filled skutterudite LaOs4P12 (element: La) was studied in PBEsol, harmonic, where its softest optical mode frequency at q = 0 in GGA-PBEsol (negative if unstable) equals 90 cm^-1, its GGA-PBEsol frequency of the top Gamma-point phonon excluding the LO shift equals 441 cm^-1, its lowest phonon frequency at cell-doubling q-points (PBEsol, negative if imaginary) equals 78 cm^-1, its most negative phonon frequency (PBEsol, 0 if no imaginary modes) equals 0 cm^-1, its highest phonon frequency calculated with PBEsol equals 500 cm^-1 and its average phonon wavenumber in GGA-PBEsol equals 281 cm^-1. the cobalt palladium phosphide CoPdP (P4/nmm) was studied in PBEsol, where its temperature coefficient of resistivity (TCR) due to electron-phonon scattering at 300 K equals 0.37 % per K. Within r2SCAN, BaB2C6 (Fmm2) is found to have a density ρ of 3.18 g/cm3, an E_compound − E_competing phases of 23 meV per atom and an E_coh per atom of 6.91 eV/atom. Within r2SCAN+rVV10, Se3 Si1 Tl2 (P-1) is found to have a net magnetic moment μ of 0.00 Bohr magnetons per atom. Within r2SCAN, the Na-Pt-In compound Na2PtIn (F-43m) is found to have an enthalpy of formation of -0.31 eV/atom. Within HSE06, Br2 Te1 (Cmcm) is found to have a calculated minimum direct band gap of 0.86 eV. Within r2SCAN, K2Ag3BH4 (P3m1) is found to have a net magnetic moment μ of 0.00 Bohr magnetons per atom. Within r2SCAN, the titanium vanadium beryllium silicide TiVBe2Si2 (P-3m1) (remark: the magnetic order is undecided) is found to have a net magnetic moment μ of 0.00 Bohr magnetons per atom. Within r2SCAN, O12 Si3 Tb4 (I-43d) is found to have a V/N of 13.1 A^3/atom. Ba1 I1 S2 Sb1 (Cmcm) was studied in r2SCAN, where its V/N equals 32.5 A^3/atom. Within r2SCAN, ThCr2Si2-type LaNi2As2 is found to have an enthalpy of formation of -0.90 eV/atom. Within r2SCAN+U, the lithium nickel manganese oxide Li2NiMnO4 (C2/m) is found to have a maximum atomic magnetic moment μ_max of 2.66 μB, a Js of 0.00 T and an energy of the lowest non-ferromagnetic order relative to the ferromagnetic state of -25 meV per magnetic atom. Within r2SCAN, Cu2IrCl6 (R-3) is found to have an energy width of the hyperbolic regime of 0.00 eV, a CIELAB chroma C*ab of 8, a L* of 52, a redness (a*) of -8, a b* of -3 and a lowest principal plasma energy of 0.80 eV. Cu2Sb (P4/nmm) was studied in r2SCAN, where its solar absorptance of a flat surface equals 37 %, its −ε1/ε2 at 555 nm equals 0.00, its R at 555 nm equals 52 %, its luminous transmittance in daylight (10 nm film) equals 23 %, its reflectance contrast between polarisations at 555 nm equals 2 points and its intermediate-to-maximum principal plasma frequency ratio equals 1. Within r2SCAN+rVV10, the sodium copper sulfide Na3Cu4S4 (P2/m) is found to have a V/N of 17.2 A^3/atom. Experimentally, Na3Cu4S4 (Pbam) has a volume of 17.96 Å³/atom (diffraction). Within r2SCAN, Fe2P-type Mn2P (P-62m) is found to have a V/N of 12.4 A^3/atom. Experiment gives it a volume of 12.26 Å³/atom (diffraction).